Compound  Symmetry  Functional  Formation energy per atom [eV/atom]  expt.
NdPt2  Fd-3m  PBE+D3  -1.03  formation enthalpy -293.8 kJ/mol, or -1.015 eV/atom (powder, direct synthesis calorimetry)